Computed values

SrBiBS4 in C2/m; r2SCAN+D3(BJ)-ATM; mean electronic dielectric constant ε_∞: 6.135; directionally averaged long-wavelength refractive index: 2.477
orthorhombic NaHSe in Amm2; AK13; mean electronic dielectric constant ε_∞: 2.713; directionally averaged long-wavelength refractive index: 1.647
rhombohedral Sc2Zn2MgO6 in R3m; r2SCAN+D3(BJ); mean electronic dielectric constant ε_∞: 3.844; directionally averaged long-wavelength refractive index: 1.961; extraordinary minus ordinary refractive index: -0.044
CsRb2Bi3Te2SSe3 in Cm; GGA-PBEsol (remark: doubtful); mean electronic dielectric constant ε_∞: 9.861; directionally averaged long-wavelength refractive index: 3.140
YBiO2Se in I4mm; GGA-PBEsol; mean electronic dielectric constant ε_∞: 8.971; directionally averaged long-wavelength refractive index: 2.995; extraordinary minus ordinary refractive index: -0.243
monoclinic GaAlInSc2N5 in Cm; r²SCAN; mean electronic dielectric constant ε_∞: 7.566; directionally averaged long-wavelength refractive index: 2.751
cubic GaAuTi in F-43m; GGA-PBEsol (remark: doubtful); mean electronic dielectric constant ε_∞: 24.55; directionally averaged long-wavelength refractive index: 4.954
M'-TaLuO4; GGA-PBEsol; mean electronic dielectric constant ε_∞: 4.807; directionally averaged long-wavelength refractive index: 2.192; vs measured: electronic permittivity = 4.18 (M'-type fergusonite, P2/a, ceramic, 300 K, infrared reflectivity fit)
tetragonal Li4Cs2BrCl5 in I-42m; GGA-PBEsol; mean electronic dielectric constant ε_∞: 2.783; directionally averaged long-wavelength refractive index: 1.668; extraordinary minus ordinary refractive index: -0.004
orthorhombic MgCa2PAs in Cmc2_1; r²SCAN; mean electronic dielectric constant ε_∞: 7.419; directionally averaged long-wavelength refractive index: 2.724
tetragonal Bi2MgSrK2 in P-4m2; GGA-PBEsol (remark: doubtful); mean electronic dielectric constant ε_∞: 8.915; directionally averaged long-wavelength refractive index: 2.986
orthorhombic SrIBr in Pnma; GGA-PBEsol; mean electronic dielectric constant ε_∞: 4.406; directionally averaged long-wavelength refractive index: 2.099
orthorhombic Ga2CaSe4 in Cccm; r²SCAN; mean electronic dielectric constant ε_∞: 6.208; directionally averaged long-wavelength refractive index: 2.492
monoclinic InLi5O4 in C2/m; r2SCAN+D3(BJ)-ATM; mean electronic dielectric constant ε_∞: 3.232; directionally averaged long-wavelength refractive index: 1.798
triclinic InSr2NaI4Br2 in P1; GGA-PBEsol; mean electronic dielectric constant ε_∞: 3.764; directionally averaged long-wavelength refractive index: 1.940
CsCaBr3 in P4/mbm; GGA-PBEsol; mean electronic dielectric constant ε_∞: 3.161; directionally averaged long-wavelength refractive index: 1.778; extraordinary minus ordinary refractive index: 0.009
monoclinic SrS2 in C2/c, on the lattice of CaS2; GGA-PBEsol (remark: doubtful); mean electronic dielectric constant ε_∞: 7.406; directionally averaged long-wavelength refractive index: 2.721
tetragonal ZnSr2Te2F2 in P-4m2, +3.6% biaxial strain in the (100) plane; r2SCAN+D3(BJ); mean electronic dielectric constant ε_∞: 5.132; directionally averaged long-wavelength refractive index: 2.265
tetragonal In2Ba2O5 in I-42m; PBEsol+D3(BJ); mean electronic dielectric constant ε_∞: 4.616; directionally averaged long-wavelength refractive index: 2.148; extraordinary minus ordinary refractive index: -0.040
Sn3GeO8 in P-4m2, +2% biaxial strain in the (110) plane, other dimensions held; N12; mean electronic dielectric constant ε_∞: 4.215; directionally averaged long-wavelength refractive index: 2.053
monoclinic CdLiRbO2 in C2/m, +3% biaxial strain in the (001) plane; GGA-PBEsol (remark: doubtful); mean electronic dielectric constant ε_∞: 3.986; directionally averaged long-wavelength refractive index: 1.996
monoclinic InKCs2Br2Cl2 in P2/m; r²SCAN; mean electronic dielectric constant ε_∞: 2.839; directionally averaged long-wavelength refractive index: 1.685
tetragonal CdMgSi2Sb4 in I-4; r²SCAN (remark: doubtful); mean electronic dielectric constant ε_∞: 12.69; directionally averaged long-wavelength refractive index: 3.562
trigonal Zn4Mg2SeTe5 in P3m1; GGA-PBEsol (remark: doubtful); mean electronic dielectric constant ε_∞: 7.704; average lattice thermal conductivity at 300 K: 4.749 W/mK; κ_L (⊥ c, 300 K): 5.260 W/mK; c-axis component of the lattice thermal conductivity tensor at 300 K: 3.729 W/mK; mean phonon thermal conductivity κ_ph at 300 K, excluding phonon-isotope scattering: 4.880 W/mK; directionally averaged long-wavelength refractive index: 2.776
hexagonal ZnCsP in P6_3/mmc; GGA-PBEsol (remark: doubtful); mean electronic dielectric constant ε_∞: 8.778; directionally averaged long-wavelength refractive index: 2.963
monoclinic Sc2SrBaTe6 in Cm; GGA-PBEsol (remark: doubtful); mean electronic dielectric constant ε_∞: 10.27; directionally averaged long-wavelength refractive index: 3.205
orthorhombic In4S4TeSe in Imm2; r2SCAN+D3(BJ); mean electronic dielectric constant ε_∞: 4.965; directionally averaged long-wavelength refractive index: 2.228
cubic spinel In2CdO4, +2% biaxial strain in the (110) plane, other dimensions held; GGA-PBEsol (remark: doubtful); mean electronic dielectric constant ε_∞: 5.283; directionally averaged long-wavelength refractive index: 2.299
BeZn3Se2Te2 in Pmm2, at 4.5 GPa; LDA+U; mean electronic dielectric constant ε_∞: 7.551; directionally averaged long-wavelength refractive index: 2.748
ZrO2 in P42/nmc; GGA-PBEsol; mean electronic dielectric constant ε_∞: 5.591; directionally averaged long-wavelength refractive index: 2.365; extraordinary minus ordinary refractive index: -0.130; vs measured: electronic permittivity = 4.9 (tetragonal, average over directions); ZrO2 (phase not stated): size of the birefringence = 0.07; ZrO2 (tetragonal, P42/nmc): refractive index = 2.05 (film, visible region, approximate)
rhombohedral InAgCuTlCl6 in R3; r²SCAN; mean electronic dielectric constant ε_∞: 3.503; directionally averaged long-wavelength refractive index: 1.872
rhombohedral CdMgSi2S6 in R3; GGA-PBEsol; mean electronic dielectric constant ε_∞: 8.180; directionally averaged long-wavelength refractive index: 2.860